ThMn2Ge2 (I4/mmm): theory against experiment

Lattice constant a
- calculated, PBEsol: 3.982 Å
- expt.: 4.084 Å (ThCr2Si2 type)
- expt.: 4.085 Å (ThCu2Si2 type, 293 K)
- expt.: 4.045 Å (ThCu2Si2 type, 77 K)
- expt.: 4.09 Å (ThCr2Si2 type, powder, X-ray diffraction)

Lattice constant c
- calculated, PBEsol: 10.69 Å
- expt.: 10.93 Å (X-ray powder diffraction)
- expt.: 10.906 Å (ThCu2Si2 type, 77 K)